TaAg3 (P-6m2, #187) was studied in hybrid DFT (HSE06) (remark: doubtful: it includes the strain energy of another functional's geometry), where its formation energy equals 0.21 eV per atom.
Within rev-vdW-DF2, ordered Ta0.5Nb0.5 (Fd-3m, #227) is found to have a B_0 of 192 GPa.
SrPtO3 (Cmcm, #63) was studied in optB88-vdW (remark: doubtful), where its harmonic mean of the directional hole effective masses equals 1.996 m_e.
RbLiCdO2 (C2/m) was studied in DFT (r2SCAN), where its crystallographic density D_x equals 4.846 g/cm3, its average nearest-neighbour interatomic distance equals 2.208 Å, its a equals 11.49 Å, its lattice constant b equals 3.614 Å, its c equals 7.963 Å and its conventional unit-cell parameter β equals 100.9 degrees.
KSrCO3F (P-6m2, #187) (biaxially strained by -2% in the (0001) plane) was studied in DFT (PBEsol), where its V/N equals 15.4 A^3/atom. Experimentally, unstrained KSrCO3F (P-6m2) has a volume of 16.07 Å³/atom (293 K, diffraction).
Within rVV10, ScVO2Cl2 (Pmm2, #25) is found to have an electronic density of states near the Fermi level (within about 0.4 eV) of 0.378 states/eV per atom, a spin polarization ratio near the Fermi energy of 99.99 %, a largest single-site spin moment (m_max) of 1.631 μB and a mixing energy relative to ScOCl and VOCl in the Pmmn structure of 18.84 meV/atom.
GaAlSb2 (P3m1) was studied in DFT (r2SCAN), where its V/N equals 29.2 A^3/atom.
MgTa2O6 (C2/m, #12) was studied in DFT (PBEsol), where its Hill shear modulus equals 48.28 GPa, its VRH-averaged elastic modulus E equals 127.4 GPa, its Poisson's ratio (Voigt–Reuss–Hill average) equals 0.319, its longitudinal acoustic velocity (polycrystalline average) equals 5.016 km s⁻¹ and its v_t (polycrystal) equals 2.587 km s⁻¹.
Within hybrid DFT (HSE06), Fr2TlIn3Cl6 (Amm2, #38) (remark: doubtful: the cells may differ in a second way, such as a distortion that only some of them made, so their differences needn't come from the stated change) is found to have a computed electronic band gap of 2.87 eV.
D022 VAl3 (I4/mmm, #139) was studied in rVV10, where its electronic density of states near the Fermi level (within about 0.2 eV) equals 0.252 states/eV per atom and its average v_F equals 1.992 10⁵ m/s.
Within r²SCAN+rVV10, Ba2NiAuAs2 (P-6m2, #187) is found to have an electronic density of states near the Fermi level (within about 0.2 eV) of 0.560 states/eV per atom.
Au6Sb3Te2Se (Cm, #8) was studied in PET-OMAD-S (machine-learned potential), where its Hill shear modulus equals 19.86 GPa, its VRH-averaged elastic modulus E equals 55.27 GPa, its Γ-point frequency of the computational cell's topmost phonon branch equals 149.4 cm^-1, its mixing energy relative to Au2SbTe and Au2SbSe in the R3m structure equals 3.826 meV/atom, its Poisson's ratio (Voigt–Reuss–Hill average) equals 0.392 and its longitudinal acoustic velocity (polycrystalline average) equals 3.116 km s⁻¹.
AgMn2GaTe4 (I-42m, #121) was studied in MS0, where its formation energy equals -0.37 eV per atom.
SbAsN2O2 (P1) was studied in DFT (r2SCAN), where its static dielectric constant ε_0 equals 7.4.
Within r²SCAN+D3(BJ), As2Se3 (P-3m1, #164) (ε_biax = +2.4% in the (0001) plane, all other strains zero) is found to have an E_strain of 11.25 meV/atom and an average in-plane stress (tensile positive) of 3.066 GPa.
YAgOS (R-3m, #166) (at the lattice parameters of YAgOSe) was studied in evGW0@r²SCAN, where its computed minimum direct energy gap equals 1.879 eV.
Within DFT (PBEsol), BeHg2Zn2S5 (R3m, #160) is found to have a softest optical mode frequency at q = 0 (negative if unstable) of 22.84 cm^-1.
KAuC2 (P4/mmm) was studied in evGW0@r²SCAN, where its computed electronic band gap equals 3.56 eV.
YAl3Hf2N4 (Cm) was studied in rVV10, where its v_t (polycrystal) equals 2.994 km s⁻¹ and its Debye characteristic temperature from elastic data equals 418.0 K.
MgAgAuGeS4 (I-4) was studied in hybrid DFT (HSE06) (remark: doubtful: it includes the strain energy of another functional's geometry), where its mixing energy relative to MgAg2GeS4 and MgAu2GeS4 in the I-4 structure equals -1.397 meV/atom.
Within vdW-DF-C09, Ca2Ag3Au (R-3m) is found to have a V/N of 21.2 A^3/atom.
Within hybrid DFT (HSE06), Li2RbPSe2S2 (Fmm2, #42) is found to have a computed electronic band gap of 2.95 eV.
Within DFT-LDA, SrCuN (P4_2/mmc, #131) is found to have a V/N of 16.3 A^3/atom. Measurements on SrCuN (Pnma) find a volume of 17.92 Å³/atom (diffraction).
HfTiIr4Zn2 (P4/mmm, #123) was studied in DFT-LDA (remark: doubtful: it includes the strain energy of another functional's geometry), where its formation energy equals -0.70 eV per atom.